First-principles data

| Formula | Symmetry | System | experimental value | Theory | Debye temperature (elastic) [K] |
|---|---|---|---|---|---|
| RuAgRh2 | P3m1 | - | - | r2SCAN | 348.4 |
| Mg5Al3 | Amm2 | - | - | PET-OMAD-S (machine-learned potential) | 247.2 |
| K2CuP | Cmcm | - | - | PBEsol | 233.6 |
| YRu2Si2 | Fmmm | - | - | PET-OMAD-S (machine-learned potential) | 415.2 |
| NbTa2 | P-3m1 | - | - | r2SCAN | 262.8 |
| ScPb3Se4 | Pm-3m | - | - | PET-OMAD-S (machine-learned potential) | 188.5 |
| YAlN2 | P3m1 | - | - | PBEsol | 438.3 |
| WIr2Cu | P4/mmm | - | - | r2SCAN | 368.7 |
| PbHCl | P4/nmm | - | - | PBEsol | 219.5 |
| Al3BN2P2 | P-4m2 | uniaxial strain ∥ [001]: +1.6% | - | PBEsol | 795.1 |
| TaWNbRu | F-43m | - | - | r2SCAN | 378.7 |
| Pd | Fm-3m | - | Debye temperature = 274 K (fcc) | rVV10 | 253.8 |
| Nb2AsP | P-6m2 | - | - | PBEsol | 512.0 |
| alpha-GeTe | R3m | biaxial ε∥ = -2%, (0001) plane | unstrained GeTe (rhombohedral, R3m): Debye temperature = 215.3 K (ceramic, 300 K, from elastic constants, derived from ultrasonic sound velocities) | PBEsol | 256.5 |
| Zr3HfN4 | Cmmm | - | - | PBEsol | 615.4 |
| TaWMoRu | F-43m | - | - | r2SCAN | 384.9 |